Computed values

orthorhombic Cd₃SSe₂ (Imm2, #44), (100) surface plane, 4.3 Å thick layer by r²SCAN → avg. NN distance r_NN 2.511 angstrom, film thickness t from the outermost nuclear positions 2.723 angstrom, smallest interatomic separation 2.466 angstrom
monoclinic InGa₄P₅ (indium gallium phosphide) (Cm, #8), (010) surface plane, 5.8 Å thick layer by HSE06@PBE → E_vac − E_CBM 4.66 eV
γ-indium monoselenide (R3m, #160), isolated sheet, 2 layers thick by TPSS → computed bandgap energy 1.15 eV; vs measured: InSe (gamma, layered, R3m): optical gap = 1.48 eV (few layers, 5 layers, 300 K, photoluminescence)
β-germanium nitride (P6₃/m, #176), (0001) surface plane, 6.2 Å thick layer by GGA-PBE → E_vac − E_CBM 5.06 eV
rock-salt scandium nitride, (001) surface plane, 11.3 Å thick layer by r²SCAN → computed bandgap energy 0.38 eV; vs measured: bulk ScN (Fm-3m): band gap = 0.9 eV
monoclinic In₂AlAs₃ (indium aluminum arsenide) (Cm, #8) by GGA-PBEsol → a-axis length 7.275 angstrom, c 4.200 angstrom, mass density 5.089 g cm⁻³, avg. NN distance r_NN 2.515 angstrom, mean Al–neighbor distance (4 nearest neighbors) 2.473 angstrom
hcp copper (P6₃/mmc, #194), (0001) surface plane, 10.3 Å thick layer by revPBE → N(E) within ~0.2 eV of E_F 0.361 states/eV per atom
monoclinic WMoVS₆ (tungsten molybdenum vanadium sulfide) (Cm, #8), isolated sheet, layer count 1 by PET-OMat-S (machine-learned potential) (remark: doubtful: it includes the strain energy of another functional's geometry) → enthalpy of formation -0.88 eV atom⁻¹
In3Sn (Cmmm), Cd substituting for In (next to 10 In and 2 Sn), 1 in 24 by r²SCAN (remark: doubtful) → N(E) within ~0.4 eV of E_F 0.422 states/eV per atom
rhombohedral TiNbRu₄Al₂ intermetallic (R3̄m, #166), neutral ruthenium-on-titanium antisite, 32-atom cell, chemical potentials of the pure elements by MACE-MPA-0 (machine-learned potential) → defect formation enthalpy ΔH_f 2.71 eV
L11 CuNi, (101̄0) surface plane, 4.9 Å thick layer by GGA-PBEsol (remark: doubtful: it includes the strain energy of another functional's geometry) → surface energy γ 2.75 J/m2
CdZn4S4Te (R3m) by MACE-MPA-0 (machine-learned potential) → min. optical phonon freq. at Γ (imag. as negative) 30.55 1/cm